Simulation summary

VTe2 (P-6m2), no spin; r2SCAN+rVV10; lattice constant a: 3.580 Å; unit-cell parameter c: 21.28 Å; calculated density: 6.457 g/cm^3; ⟨d_NN⟩: 2.691 Å
tetragonal Cs2I6LiLu (#123), ordering with P4/mmm symmetry, 33% of pairs unlike; PBEsol; mean atomic volume: 41.9 Å^3/atom
α-Bi2O3 (P21/c), +2% uniaxial strain along [100]; r2SCAN; mean atomic volume: 16.7 Å^3/atom [expt.: unstrained Bi2O3 (P21/c): volume 16.47 Å³/atom (diffraction)]
tetragonal AlCuHg2Se4 (#121); r2SCAN; calculated electronic band gap: 0.20 eV
tetragonal Au4PtZn4 (#139); PBEsol; mean atomic volume: 15.3 Å^3/atom
cubic C2Co6GaMg (#225), +3% strain along [111], no Poisson relaxation; PBEsol; DOS within ~0.2 eV of E_F: 0.742 states/eV per atom; near-E_F spin polarization: -31.72 %; maximum local spin moment: 0.189 Bohr magnetons; tension-positive uniaxial stress: 10.04 GPa
tetragonal As3MnPt4Y2 (#115); PBEsol; mean atomic volume: 18.1 Å^3/atom
tetragonal IrY3Zn2 (#123); MACE-MPA-0 (machine-learned potential); lowest zone-center optical phonon frequency (negative if imaginary): 67.72 1/cm
orthorhombic CCr3P (#63); r2SCAN; DOS within ~0.2 eV of E_F: 0.784 states/eV per atom; near-E_F spin polarization: 17.96 %; maximum local spin moment: 1.290 Bohr magnetons
monoclinic PtSSe5Sn2 (#8); HSEsol; calculated electronic band gap: 1.12 eV
cubic AuFe4Mo (#216); r2SCAN (remark: doubtful); mean atomic volume: 13.1 Å^3/atom
trigonal Hg5PbS2Te4 (#156); PBEsol (remark: without LO-TO splitting); top zone-centre optical mode: 243 1/cm
cubic IrV2 (#227), cell parameters taken from Cr2Ir; BEEF-vdW; DOS within ~0.2 eV of E_F: 0.477 states/eV per atom
NaCl-type uranium antimonide; PET-OMat-S (machine-learned potential); mean atomic volume: 30.1 Å^3/atom [expt.: volume 29.45 Å³/atom (diffraction)]
Magnéli phase O15V8, uniaxial strain ε = +2.25% along [010]; r2SCAN+D3(BJ); calculated electronic band gap: 0.00 eV
hexagonal Co2GaNi2Sb (#187); MACE-MPA-0 (machine-learned potential); mean atomic volume: 12.8 Å^3/atom